DFT results

Q: What does r²SCAN give for ZrNiAl-type AlPdY?
A: The volume per atom is 20 Å^3/atom.

Q: What does PET-MAD-S 1.6 (machine-learned potential) give for Zn4Si3GeN8 (P1, No. 1)?
A: The volume per atom is 11 Å^3/atom.

Q: What does r²SCAN give for the (111) surface of L12 AuCu3 (Pm-3m) (8.6 Å film)?
A: The vacuum work function is 4.9 eV.

Task: estimate the PBE+D3(BJ) result for SrBaNaO6Cl (F-43m, No. 216).
Answer: calculated band gap Eg 0.7 eV

Task: estimate the HSE06@PBE result for a sheet of Sb2AsClBr2 (Pmn21) (1 layer) (remark: doubtful: the cell's symmetry or starting geometry may have kept it from a lower structure).
Answer: CBM depth below vacuum 4.3 eV

Q: What does r²SCAN give for V substituting for Ti in SrTiO3 (P4/mmm) (under +1.5% of biaxial strain in the (001) plane, 16.7% V)?
A: The net μ_spin per cell is 1 μ_B and the maximum atom-resolved spin moment is 0.707 μ_B.

Task: estimate the HSE06 result for a substitutional arsenic impurity at the selenium site (site 1 of 3) in ZrHfSSe3 (P3m1, No. 156) (1 in 12) (remark: doubtful).
Answer: net μ_spin per cell 0.000 μ_B and maximum atom-resolved spin moment 0.000 μ_B

Task: estimate the PBE result for the (001) surface of monoclinic ZrO2 (P21/c) (10.6 Å film).
Answer: γ_surf 1.2 J/m2
As measured, ZrO2 (monoclinic, P21/c) has a mean surface energy of 2.9 J/m² (surface enthalpy, hydrated surface, averaged over facets, calorimetry on nanoparticles).

Task: estimate the LDA result for a 2D form of Sb2Te3 (R-3m, No. 166) (3 layers).
Answer: calculated band gap Eg 0.2 eV
Experimentally, bulk Sb2Te3 (layered quintuple-layer structure, R-3m) has a band gap of 0.2 eV (scanning tunneling spectroscopy).

Q: What does r²SCAN give for YSc2N3 (Immm) (remark: without LO-TO splitting)?
A: The highest phonon wavenumber at q = 0 (without LO–TO splitting) is 557 1/cm.

Q: What does LDA give for Fe2TeSe3 (Pm, No. 6)?
A: The E_form is -0.3 eV per atom.

Q: What does PET-OMat-S (machine-learned potential) give for ReFeTh2B8 (Amm2, No. 38)?
A: The E_form is -0.5 eV per atom.

Q: What does LDA give for a (11-20)-cut slab of InBP2 (about 7 Å thick (on the ordered crystal's own axes))?
A: The IP is 5.1 eV.

Q: What does LDA give for a (110)-oriented surface of TlMoCs2F6 (Fm-3m, No. 225) (6.8 Å film)?
A: The calculated band gap Eg is 1.1 eV.

Q: What does PBE+D3(BJ) give for Ta substituting for Nb in NbWO4 (P-6m2) (1 in 4)?
A: The a-axis length is 2.893 Å, the lattice constant c is 9.869 Å, the avg. dopant–NN distance (6 neighbors) is 2.043 Å and the relative variation of the volume per atom is 0.176 %.

Q: What does LDA give for MgGeTi2O6 (R3, No. 146) (remark: doubtful: the cell and its end members may not have kept one structure)?
A: The mixing energy relative to MgTiO3 and GeTiO3 in the R-3 structure is 66.19 meV/atom.

Q: What does PBE+D3 give for Ga2TeSe (P3m1, No. 156)?
A: The average electron effective mass is 0.08 m_0.

Q: What does PBE+D3 give for Sr2N (R-3m)?
A: The density of electronic states g(E) within roughly 0.4 eV on either side of the Fermi level is 0.334 states/eV per atom.

Q: What does PBE give for the (010) surface of orthorhombic CaCl2 (Pnnm) (9.6 Å film)?
A: The CBM depth below vacuum is 2.5 eV.

Q: What does HSE06@PBE give for the (11-20) surface of SnGeSi4 (P3m1) (6.1 Å film, hydrogen-capped)?
A: The IP is 5.2 eV.

Q: What does r²SCAN give for a neutral silicon antisite on the germanium site (site 1 of 5) in SiGe5N8 (Cc, No. 9) (28-atom cell, from the pure elements) (remark: doubtful: it includes the strain energy of another functional's geometry)?
A: The E_f is -2.4 eV.

Q: What does PBEsol give for the (110) surface of Li2AgSn (Fm-3m) (8.9 Å film) (remark: doubtful: it includes the strain energy of another functional's geometry)?
A: The γ_surf is 0.6 J/m2.

Q: What does PBE give for the (110) surface of rock-salt ScS (Fm-3m) (3.6 Å film)?
A: The density of electronic states g(E) within roughly 0.2 eV on either side of the Fermi level is 1.035 states/eV per atom.

Q: What does PBEsol give for a (100)-oriented surface of CdMgF4 (Cmmm, No. 65) (7.0 Å film)?
A: The γ_surf is 0.6 J/m2.